With GGA-PBE, we obtain for InAgHf4(100) in C2/m, monoclinic (5.8 Å thick film) a work function φ of 3.84 eV.
Calculations on aluminum-site cadmium (next to 7 Al and 5 Ni) in Al5Ni3 in C2/m, monoclinic (1-in-20 replacement) with GGA-PBE (remark: doubtful: it includes the strain energy of another functional's geometry) yield a substitution energy E_sub of 1.32 eV.
Calculations on Se substituting for Cl in ZrTiCl6 in P-31m (16.7% Se) with PBE+D3(BJ) yield an a-axis length of 6.304 angstrom, a unit-cell parameter c of 6.016 angstrom, a doped-site bond distance d_avg, averaged over the 2 nearest neighbours of 2.490 angstrom and a ΔV_atom/V_atom of 2.791 %.
Calculations on chalcopyrite SnBeP2(110) (5.7 Å thick film) with GGA-PBE (remark: doubtful: it includes the strain energy of another functional's geometry) yield a surface energy per unit area of 0.98 J m-2.
With HSE06@PBE, we obtain for AlBN2(11-20) in P3m1, trigonal (8.6 Å thick film) an ionization potential of 6.00 eV.
With HSE06, we obtain for Sc3In2Ga3BAl3N12 in P3, trigonal (remark: doubtful: it includes the strain energy of another functional's geometry) an enthalpy of mixing ΔH_mix from the P31m end members Sc3Ga5BAl3N12 and Sc3In5BAl3N12 of -15.04 meV per atom.
Calculations on a film with its surfaces parallel to the (100) planes of ordered Ga0.5Al0.5N (film thickness ca. 10 Å, Miller–Bravais indices {11-20} in the underlying hexagonal lattice) with HSE06@PBE yield an ionization potential of 6.77 eV.
With SCAN, we obtain for Al2Ru(110) in I4/mmm, tetragonal (13.3 Å thick film) a work function φ of 4.51 eV.
Calculations on K2SbNbO6 in Amm2, orthorhombic with GGA-PBEsol yield an a-axis length of 7.930 angstrom, a lattice constant b of 5.649 angstrom and a unit-cell parameter c of 5.654 angstrom.
With GGA-PBE, we obtain for Al4In4P4Sb3As in R3m, rhombohedral an elastic tensor component C33 of 109.0 GPa, an elastic tensor component C44 of 26.36 GPa and a highest Γ-point phonon frequency of the simulation cell of 405.4 1/cm.
Calculations on the neutral zinc vacancy in zinc telluride (ZnTe) in I-4m2, tetragonal (biaxially strained by -1.2% in the (001) plane, supercell of 32 atoms, zinc-rich) with GGA-PBE yield an E_form of 2.26 eV.
With PBE0@PBE, we obtain for an atomically thin sheet of BaFI a computed bandgap energy of 6.15 eV.
With GGA-PBEsol, we obtain for wurtzite magnesium telluride(10-10) (8.0 Å thick film) an ionization potential of 5.97 eV.
Calculations on trimanganese silicide (Mn3Si) in Fm-3m, cubic with GGA-PBE (remark: doubtful) yield a density of states within about 0.4 eV of the Fermi energy of 0.809 states/eV per atom, a DOS spin polarization near E_F of 74.17 % and a largest on-site spin moment of 2.249 Bohr magnetons. Experiment gives it an ordered moment of 0.19 μB (single crystal, for Mn, single-crystal neutron diffraction).
With GGA-PBE, we obtain for a neutral Se vacancy in a sheet of WSSe (under -1% of biaxial strain in its plane, 36-atom cell) a distance between the outermost atomic planes of 3.461 angstrom, a mean outward relaxation of the nearest neighbours around the defect of -0.038 angstrom and a maximum host-atom displacement of 0.152 angstrom.
Calculations on the (0001) surface of Lu2S3 in R-3c (9.0 Å film) with GGA-PBE yield a computed bandgap energy of 2.39 eV. Experimentally, bulk Lu2S3 (corundum, R-3c) has a band gap of 3.18 eV.
With rev-vdW-DF2, we obtain for Al3Ga2B3N8 in Pm, monoclinic a heat of formation of -1.02 eV per atom.
Calculations on rutile molybdenum dioxide(001) (4.7 Å thick film) with RPBE yield a work function φ of 2.67 eV. In the lab, MoO2 (P21/c) shows a work function of 5.9 eV (photoemission spectroscopy).
Calculations on AlIn2PAs2(010) in Cm, monoclinic (4.2 Å thick film) with GGA-PBE yield an ionization potential of 5.39 eV.
With PBE+U+D3, we obtain for the (100) surface plane of lanthanum copper oxyselenide (LaCuOSe) in P4/nmm, tetragonal (4.0 Å thick film) (remark: doubtful: it includes the strain energy of another functional's geometry) a surface energy per unit area of 1.07 J m-2.
With GGA-PBEsol, we obtain for the neutral molybdenum vacancy (next to 2 S, 2 Se and 2 Te) in a sheet of Mo3SSe3Te2 (27-atom host supercell) (remark: doubtful: the k-points may have missed a band edge, or a crossing of bands) an ionization potential of 5.01 eV.
Calculations on ZnIr2Si2 in P-3m1, trigonal with GGA-PBEsol yield a density of states within about 0.4 eV of the Fermi energy of 0.307 states/eV per atom.
With BLYP, we obtain for wurtzite-derived beta-copper gallium oxide(100) (10.7 Å thick film) an EA of 4.61 eV.
With GGA-PBE, we obtain for the (100) surface of KO3Cl in Pnma (20.7 Å film) a ⟨d_NN⟩ of 1.788 angstrom, a geometric slab thickness excluding atomic radii of 19.02 angstrom and a minimum interatomic distance of 1.507 angstrom.
With GGA-PBEsol, we obtain for Li3TlK2I3Br3 in Cm, monoclinic an electron effective mass m* of 0.69 m_0.
With GGA-PBEsol, we obtain for oxygen-site nitrogen in ZrMg2O4 in I-42d, tetragonal (3.12% N-doped) a computed gap between the highest occupied and lowest unoccupied levels of 1.187 eV.
Calculations on AlInPSb(11-20) in R3m, rhombohedral (4.3 Å thick film) with r2SCAN+D3(BJ) (remark: doubtful: it includes the strain energy of another functional's geometry) yield a surface energy per unit area of 0.63 J m-2.
With LAK, we obtain for KCsPO3F in Pnma, orthorhombic (remark: doubtful: it includes the strain energy of another functional's geometry) a heat of formation of -2.66 eV per atom.
Calculations on tetragonal cesium superoxide(001) (17.9 Å thick film) with r²SCAN (remark: doubtful: it includes the strain energy of another functional's geometry) yield a surface energy per unit area of 0.13 J m-2.
Calculations on GaInSbAs(11-20) in P3m1, trigonal (8.6 Å thick film) with LDA yield an EA of 4.03 eV.
Calculations on Cl substituting for S (site 2 of 3) in 6H-ZnS in P63mc (1 in 18) with GGA-PBE (remark: doubtful) yield a substitution energy E_sub of 1.56 eV.
With optB88-vdW, we obtain for W3MoZrHf in R3m, rhombohedral (remark: doubtful: it includes the strain energy of another functional's geometry) an enthalpy of mixing ΔH_mix from the F-43m end members HfZrW4 and HfZrMo4 of 6.585 meV per atom.